Calculated properties

## GaAlBi2 (P-4m2), +1.5% shear strain between [100] and [001]
GGA-PBE results
minimum optical phonon frequency ω_min at the Γ point (imaginary modes negative): 35.05 cm⁻¹

## Pb₃Ge₃WO₁₂ (R3), (0001) biaxial strain, ε = +2%
PBE0@PBE results
calculated bandgap energy: 5.8 eV

## AlCd2InO5 (P63/mmc)
r²SCAN results
direction-averaged hole mass mh (harmonic mean): 2.039 m₀

## PdPtSi₂ (P2₁/m)
LAK results
density of states within about 0.2 eV of the Fermi energy: 0.248 states/eV per atom

## ordered Al₀.₅In₀.₅GaO₃ (R3)
MACE-MPA-0 (machine-learned potential) results
remark: without LO-TO splitting
highest Γ-point phonon frequency: 644 cm⁻¹

## GaB₂N₂P (P3m1)
MACE-MPA-0 (machine-learned potential) results
minimum optical phonon frequency ω_min at the Γ point (imaginary modes negative): 139.4 cm⁻¹

## TaHfSSe₃, two-dimensional structure, biaxially strained in plane by +1.6%
GGA-PBEsol results
density of states within about 0.2 eV of the Fermi energy: 0.350 states/eV per atom
strain energy per atom: 5.620 meV per atom
average in-plane stress (tensile positive): 1.493 N/m

## ordered In₀.₅Ga₀.₅P (P3m1), 25% unlike-species pairs, P3m1 ordering
PET-MAD-S 1.6 (machine-learned potential) results
volume per atom: 23 Å^3/atom

## PbSiAs₂ (P3m1)
PBE+D3(BJ) results
formation energy from the elements: 0.1 eV per atom

## NiAs-type BiPt (P6₃/mmc)
GGA-PBE results
density of states within about 0.2 eV of the Fermi energy: 0.461 states/eV per atom
average vF: 9.019 10⁵ m/s

## T′-Pr2CuO4 (I4/mmm), +0.5% biaxial strain in the (001) plane
GGA-PBE results
lattice parameter a: 3.990 Å
length of lattice vector c: 11.89 Å
mass per unit volume: 7.180 g/cm3
average nearest-neighbor distance: 2.196 Å
minimum distance from Cu to its nearest neighbors: 1.995 Å
maximum distance from Cu to its first-shell neighbors: 1.995 Å
experiment: unstrained Pr2CuO4 (I4/mmm): a = 3.962, c = 12.236 Å (293 K, neutron powder diffraction)

## PbSnZnCl₆ (P312), keeping the CdSnPbCl₆ lattice
GGA-PBEsol results
remark: doubtful
direction-averaged hole mass mh (harmonic mean): 0.706 m₀

## ordered In₀.₂₅Ga₀.₇₅N (P3m1), -3% [0001] uniaxial strain, lateral dimensions fixed
GGA-PBEsol results
direction-averaged hole mass mh (harmonic mean): 0.457 m₀
strain energy per atom: 13.39 meV per atom
uniaxial stress (+ tensile, − compressive): -10.91 GPa

## ZrCaO₃ (P3m1), (0001)-plane biaxial strain: +2%, cell clamped out of plane
GW (G₀W₀@PBE) results
calculated bandgap energy: 5.2 eV

## Sn2GeSeTe2 (P-3m1), +1.6% biaxial strain in the (0001) plane, other dimensions held
BLYP results
remark: doubtful
strain energy per atom: 4.207 meV per atom

## rock-salt SnAs
GGA-PBEsol results
volume per atom: 23 Å^3/atom

## Ba₂H₃NO₆ (P-62m)
PBE+D3 results
volume per atom: 13 Å^3/atom
experiment: volume = 13.09 Å³/atom (150 K, diffraction)

## NaCaP (P-62m)
r²SCAN results
formation energy from the elements: -1.0 eV per atom

## Al₄NP₂As (R3m)
GFN1-xTB (tight binding) results
compression modulus: 72 GPa

## GaNbO4 (C2/m), +1.5% biaxial strain in the (010) plane
HSE06@PBE results
calculated bandgap energy: 5.6 eV

## YGaIn₂N₄ (Pm)
GGA-PBEsol results
transverse acoustic velocity vT in polycrystalline form: 2.766 km s⁻¹
elastic Debye temperature θD: 376.2 K

## Na2CO3 (C2/m), +1% biaxial strain in the (010) plane
GGA-PBEsol results
electron band mass: 0.62 m₀

## Ti₂Ta₃C₅ (C2/m)
r²SCAN results
density of states within about 0.2 eV of the Fermi energy: 0.285 states/eV per atom

## Cr₂MnO₄ (F-43m), keeping the MnAl₂O₄ lattice
GGA-PBEsol results
average nearest-neighbor distance: 1.945 Å
⟨dNN⟩ (Cr site, 6-fold coordination): 1.952 Å

## Nb₂WV₂C₅ (R-3m), (0001) biaxial strain, ε = +1%
GGA-PBEsol results
lattice strain Δd/d0 of the (0001) planes: -0.861 %

## MoSTe (P-3m1)
DFT-LDA results
formation energy from the elements: -0.6 eV per atom

## KLi7O4 (P-43m)
PBE+D2 results
calculated bandgap energy: 4.2 eV

## CeTe₃, two-dimensional structure, biaxially strained in plane by +1%
DFT-LDA results
remark: doubtful
magnetic moment: 0.2 Bohr magnetons per atom

## Zn₃PAs (Pmm2)
GGA-PBEsol results
mass per unit volume: 5.376 g/cm3
average nearest-neighbor distance: 2.451 Å
lattice parameter a: 3.946 Å
lattice constant b: 4.020 Å
length of lattice vector c: 5.881 Å
⟨dNN⟩ (As site, 6-fold coordination): 2.517 Å

## TiSr₂N₂Br₂ (I4/mmm)
r2SCANh results
calculated bandgap energy: 0.9 eV

## ordered Ge₀.₇₅Si₀.₂₅ (R3m), +3.6% shear deformation between [0001] and [11-20]
DFT-LDA results
minimum optical phonon frequency ω_min at the Γ point (imaginary modes negative): 64.94 cm⁻¹

## YLaN₂ (C2/m)
PET-OMAD-S (machine-learned potential) results
volume per atom: 16 Å^3/atom